First-principles data

MgCd5S4Te2 (Cm, monoclinic), Zn incorporated on the Cd sublattice (Zn_Cd) (site 3 of 5), 1 in 15 | PBEsol0 | calculated largest gap near E_F: 2.374 eV | calculated electronic gap between occupied and empty levels: 2.374 eV
ramsdellite TiO2 (Pnma), Hf substituting for Ti, 1 in 8 | HSE06 | calculated largest gap near E_F: 4.214 eV | calculated electronic gap between occupied and empty levels: 4.214 eV; vs experiment: undoped TiO2 (phase not stated): band gap 2.9 eV
wurtzite BeO (P63mc) | TPSS | calculated largest gap near E_F: 7.653 eV | calculated electronic gap between occupied and empty levels: 7.653 eV; vs experiment: band gap 10.6 eV (wurtzite)
B-V2O5, Mo incorporated on the vanadium sublattice (Mo_V), 1 in 12 | B3PW91 | calculated largest gap near E_F: 1.560 eV | net μ_spin per cell: 1 μ_B | highest spin moment of any atom: 0.763 μ_B; vs experiment: undoped V2O5 (Pmmn): band gap 2.24 eV (single crystal)
Ti2PtNiGe2 (P-4m2, tetragonal), neutral missing Ni atom (V_Ni), 24-atom cell | HSE06 | calculated largest gap near E_F: 0.242 eV | calculated electronic gap between occupied and empty levels: 0.242 eV
InGa5P6 (Pm, monoclinic), neutral Ga-on-P antisite defect (Ga_P) (site 1 of 6), 24-atom cell | HSE06 | calculated largest gap near E_F: 0.503 eV | calculated electronic gap between occupied and empty levels: 0.000 eV
KInO2 (R-3m), neutral K vacancy, 28-atom cell | PBEsol | calculated largest gap near E_F: 2.296 eV | calculated electronic gap between occupied and empty levels: 0.000 eV
pyrochlore Gd2Sn2O7, Se incorporated on the O sublattice (Se_O) (next to 4 Gd), 1 in 28 | HSE06 | calculated largest gap near E_F: 3.725 eV | calculated electronic gap between occupied and empty levels: 3.725 eV | net μ_spin per cell: 56 μ_B | highest spin moment of any atom: 6.930 μ_B; vs experiment: undoped Gd2Sn2O7 (Fd-3m): band gap 4.9 eV (experimental value quoted from Pei et al.)